DFT results

r²SCAN run on Ni₂Ge [Pnma], (201) slab, spin-paired calculation finished: electron work function = 4.80 eV
PBE run on Nb [Im-3m], (310) surface finished: electron work function = 3.70 eV; vs experiment: work function = 4.18 eV ((310) face)
r2SCAN+rVV10 run on Pt, (111) slab finished: electron work function = 5.82 eV; vs experiment: work function = 5.94 eV (single crystal, (111) face)
r²SCAN run on Li₂Pd [P6/mmm], (213̄0) slab finished: electron work function = 3.16 eV
r²SCAN run on C54 TiGe2 [Fddd], (001) surface finished: electron work function = 4.17 eV
r2SCAN+rVV10 run on Ce₂BiN₂ [I4/mmm], (001) slab finished: electron work function = 5.04 eV
r²SCAN run on IrGa [P2₁3], (100) slab finished: electron work function = 4.89 eV
PBE run on CsLa₂Au₃Si₃ [P6̄m2], (0001) slab finished: electron work function = 1.18 eV
r²SCAN run on Y2NiRu [Fm-3m], (110) surface finished: electron work function = 3.49 eV
r²SCAN run on TbFe2Si2 [I4/mmm], (001) surface, another cut, no spin finished: electron work function = 2.21 eV
r2SCAN+rVV10 run on BaPtZn [P6₃/mmc], (101̄2) slab finished: electron work function = 2.89 eV
r²SCAN run on AcPt₂Si₂ [C2/m], (511̄) slab finished: electron work function = 3.46 eV
r²SCAN run on ZrVP [Pnma], (103) slab finished: electron work function = 3.96 eV
PBE run on CsAu₅Sn₄ [P3̄m1], (0001) slab finished: electron work function = 1.28 eV
r²SCAN run on Li₂AuSn [F4̄3m], (110) slab finished: electron work function = 4.12 eV
PBE run on YScCu₂ [Fm3̄m], (110) slab finished: electron work function = 3.30 eV
r2SCAN+rVV10 run on LiCu2P2 [I4/mmm], (103) surface finished: electron work function = 4.84 eV
r2SCAN+rVV10 run on La₂In [P6₃/mmc], (112̄0) slab finished: electron work function = 3.24 eV
PBE run on CaBi2 [Cmcm], (010) surface finished: electron work function = 3.57 eV
r²SCAN run on MgPt2Sb [Fm-3m], (111) surface finished: electron work function = 4.74 eV
r2SCAN+rVV10 run on NiSe₂ [Fd3̄m], (110) slab, spin-paired calculation finished: electron work function = 5.05 eV
r²SCAN run on marcasite RuP₂, (101) slab finished: electron work function = 4.97 eV
PBE run on LiS [Fm3̄m], (100) slab finished: electron work function = 5.90 eV
r2SCAN+rVV10 run on rock-salt YTe [Fm3̄m], (100) slab finished: electron work function = 3.25 eV